CrAl3O6 in R3, #146; PBE+U; largest atomic spin magnetic moment 2.930 Bohr magnetons
Pb2AsVO6 in P4/mmm, #123; HSE06; largest atomic spin magnetic moment 1.143 Bohr magnetons
NbTi3O8 in C2/m, #12, under biaxial strain of -1.2% in the (001) plane; PBE; largest atomic spin magnetic moment 0.000 Bohr magnetons; ΔE vs. the undeformed cell 3.014 meV per atom; average in-plane normal stress (+ tensile, − compressive) -3.472 GPa
CdCr2Se4 spinel; PBEsol; largest atomic spin magnetic moment 2.949 Bohr magnetons
Ca2MgV2O7 in Cmc2_1, #36; PBE+U; largest atomic spin magnetic moment 0.970 Bohr magnetons
AgCrS2 in R3m, #160, ferromagnetic (0001) sheets with alternating magnetization; PBE; largest atomic spin magnetic moment 3.129 Bohr magnetons [experimental value: AgCrS2 (R3m): ordered moment 2.66 μB (for Cr, at 1.5 K, by neutron diffraction, on a powder)]
InCrO3 in R3c, #161, (11-20) plane strained biaxially by +2%, remaining dimensions unchanged; LDA; largest atomic spin magnetic moment 3.047 Bohr magnetons [experimental value: unstrained InCrO3 (Pnma): ordered moment 2.5 μB (for Cr, 1.5 K, neutron powder diffraction)]
Li4MnCo3O8 in R-3m, -3% biaxial strain in the (0001) plane; optB88-vdW; largest atomic spin magnetic moment 2.071 Bohr magnetons
VS2, sheet, +3% biaxial strain in its plane; r²SCAN; largest atomic spin magnetic moment 0.983 Bohr magnetons; ΔE vs. the undeformed cell 22.15 meV per atom; mean in-plane 2D stress (positive = tensile) 3.808 N/m
Tl2Mn3BiO8 in R-3m; r²SCAN; largest atomic spin magnetic moment 4.210 Bohr magnetons
MnSbSe2I in C2/m, #12; PBE; largest atomic spin magnetic moment 4.316 Bohr magnetons
Y6CoBr10 in P-1, #2, -1% [100] uniaxial strain; PBEsol (remark: doubtful: the cells may differ in a second way, such as a distortion that only some of them made, so their differences needn't come from the stated change); largest atomic spin magnetic moment 0.067 Bohr magnetons; ΔE vs. the undeformed cell 1.000 meV per atom; uniaxial stress (+ tensile, − compressive) -0.453 GPa
Co2RhNiP2 in P-62m, #189; LDA; largest atomic spin magnetic moment 0.085 Bohr magnetons
Sr6Mn3SnO14 in Amm2; PBE+U; largest atomic spin magnetic moment 3.270 Bohr magnetons
Li8MnO6 in R-3, #148, at 2.5 GPa; LAK; largest atomic spin magnetic moment 2.913 Bohr magnetons
Sr2Sc2CoO6 in Cmce, #64; PBE+U; largest atomic spin magnetic moment 2.570 Bohr magnetons
CrNbF6 in I4/mmm, +3% biaxial strain in the (001) plane; PBE+U; largest atomic spin magnetic moment 3.621 Bohr magnetons; ΔE vs. the undeformed cell 20.12 meV per atom; average in-plane normal stress (+ tensile, − compressive) 5.579 GPa
Zr2MoTiSe8, 2D form; LDA; largest atomic spin magnetic moment 0.015 Bohr magnetons
LiFeS2O8 in C2/m, #12, at 4 GPa; PBEsol0; largest atomic spin magnetic moment 4.273 Bohr magnetons [experimental value: LiFeS2O8 (P21/c) at ambient pressure: ordered moment 4.33 μB (for Fe, 1.85 K, neutron powder diffraction)]
AuVO2 in R-3m, #166, ferromagnetic; HSE06; largest atomic spin magnetic moment 0.868 Bohr magnetons
PbFe2O4 in Cc, #9, [010], [001] shear strain component = +0.75%; PBE; largest atomic spin magnetic moment 3.526 Bohr magnetons; ΔE vs. the undeformed cell 0.040 meV per atom; stress in shear 0.102 GPa
monoclinic NiWO4, ferromagnetic; mBJ; largest atomic spin magnetic moment 1.777 Bohr magnetons [experimental value: NiWO4 (P2/c): ordered moment 2.25 μB (for Ni, by neutron diffraction, on a single crystal)]
C14 TaMn2, (10-10) plane strained biaxially by -3%, remaining dimensions unchanged; PBEsol (remark: doubtful); largest atomic spin magnetic moment 0.000 Bohr magnetons
rhombohedral BiFeO3; r²SCAN; largest atomic spin magnetic moment 3.747 Bohr magnetons [experimental value: ordered moment 3.75 μB (R3c, for Fe)]
CaNiP2O7 in P-1, #2; r²SCAN; largest atomic spin magnetic moment 1.740 Bohr magnetons
H2MnO2, sheet, -1% biaxial strain in its plane; PBE+D2; largest atomic spin magnetic moment 4.146 Bohr magnetons
ScRuFe2O6 in R3, #146, [0001], [11-20] shear strain component = +0.75%; PBEsol; largest atomic spin magnetic moment 3.509 Bohr magnetons; ΔE vs. the undeformed cell 0.070 meV per atom; stress in shear 0.327 GPa
V3Ag4ZnO8 in C2/m, #12; r²SCAN; largest atomic spin magnetic moment 1.780 Bohr magnetons
O3-type NaCrS2, (0001) plane strained biaxially by -3%, remaining dimensions unchanged; B3LYP; largest atomic spin magnetic moment 2.991 Bohr magnetons [experimental value: unstrained NaCrS2 (O3-type layered, rhombohedral, R-3m): ordered moment 3 μB (for Cr, quoted experimental value)]
Gd2La2Ni3O10 in I4/mmm, #139; PBE+U; largest atomic spin magnetic moment 6.850 Bohr magnetons
CoPtF4 in Cmmm, #65; LAK (remark: doubtful: the run may have ended in a false, metastable or unconverged electronic or spin state); largest atomic spin magnetic moment 2.743 Bohr magnetons
CsCoSi3O8 in C2; PBE+U; largest atomic spin magnetic moment 3.080 Bohr magnetons